Calculations on Ta₂O₅ [Cmmm] ((010) biaxial strain, ε = -0.5%) with DFT-LDA (remark: doubtful) yield an effective mass of electrons of 0.38 m_0. With HSE06 hybrid DFT, we obtain for ordered Cd₀.₅Zn₀.₅P₂ [F222] (lattice parameters set to CdZnAs₄ values) a computed E_gap of 0.99 eV. With PET-OMAD-S (machine-learned potential), we obtain for PdAu₂In₃ [Cmmm] ((100) biaxial strain, ε = -3%) (remark: doubtful: it relaxed to a cell whose proportions differ from the given one's by over 8%) a cell volume per atom of 19.9 Å³ per atom. Calculations on Hf₂TiC₃ [I4/mmm] with PET-MAD-S 1.6 (machine-learned potential) yield a cell volume per atom of 11.8 Å³ per atom. With SevenNet-0 (machine-learned potential), we obtain for MgTiO₃ [C2/m] a cell volume per atom of 11.9 Å³ per atom. Measurements on MgTiO3 (R-3) find a volume of 10.26 Å³/atom (diffraction). Calculations on TiSiC₂ [P6₃mc] (uniaxial strain ε = -4.5% along [11̄00]) with GLLB-SC yield a hole eff. mass (directional harmonic avg.) of 0.687 m_0. With MS2, we obtain for ThCr2Si2-type BaPd2As2 [I4/mmm] (started as I4/mmm) (remark: doubtful: it includes the strain energy of another functional's geometry) a relative energy vs. the P4/mmm polymorph of 14.61 meV atom⁻¹. Calculations on ZnIn₂Se₄ [I4̄] with PET-MAD-S 1.6+D3(BJ) (machine-learned potential) yield a cell volume per atom of 26.7 Å³ per atom. In experiments on it, the volume is 26.60 Å³/atom (diffraction).